[DFT-r2SCAN] Y3RhAl3Sn2 [P-62m]: average volume per atom = 21.8 Å³/atom
[DFT-r2SCAN] RuAl2 [I4/mmm], (1 0 1) surface plane, thickness t = 11.7 Å: average nearest-neighbor distance = 2.542 angstrom, distance between the top and bottom atomic planes of the slab = 10.61 angstrom, minimum interatomic distance = 2.511 angstrom
[DFT-r2SCAN] PdTe [R3m], (11-20) surface, 16.6 Å film: E_vac − EF = 4.92 eV
[PET-OMat-S (machine-learned potential)] Mg4LaCePtCu [Amm2]: GH = 27.10 GPa, Hill-averaged Young's modulus = 69.36 GPa, maximum zone-centre phonon frequency ω_max of the modelled cell = 252.1 1/cm, formation energy referenced to the Amm2 phases of Mg4La2PtCu and Mg4Ce2PtCu = -5.242 meV atom⁻¹, Poisson's ratio (Voigt–Reuss–Hill average) = 0.280, longitudinal wave speed cL in a polycrystal = 3.930 km s⁻¹
[DFT (LDA)] Pt5AgSi [P4/mmm], neutral vacancy on the Pt sublattice (11-fold site), 28-atom supercell: density of electronic states g(E) within roughly 0.4 eV on either side of the Fermi level = 0.730 states/eV per atom
[PET-OMat-S (machine-learned potential)] Sc4Au2CuGa [R-3m]: average volume per atom = 19.1 Å³/atom
[DFT-PBEsol] SrAuP [I-4m2], neutral P-on-Au antisite, 30-atom cell, from the pure elements: ΔEf = 0.58 eV
[DFT-r2SCAN] Pt3In2 [P6_3/mmc]: unit-cell edge length a = 5.611 angstrom, c-axis length = 13.83 angstrom [measured: a = 5.576, c = 13.692 Å (hexagonal Pt3Tl2 type, 300 K, x-ray powder diffraction)]
[DFT (LDA)] Mg2InBi [Pmmn], (001) surface, 10.5 Å film (remark: doubtful: it includes the strain energy of another functional's geometry): surface energy = 0.48 J/m²
[rVV10] W2MoS6 [P1], As at the S position (site 5 of 6), 1 out of 24: calculated max. energy gap near EF = 0.836 eV, calculated energy of the lowest unoccupied state relative to the highest occupied state = 0.000 eV
[DFT-HSE06] β-silver cadmium iodide [I-42m], (1 0 1) surface plane, thickness t = 5.7 Å: surface energy = 0.06 J/m²
[DFT-r2SCAN] Ca2GaSi [Amm2], (010) surface, 8.8 Å film: surface energy = 1.01 J/m²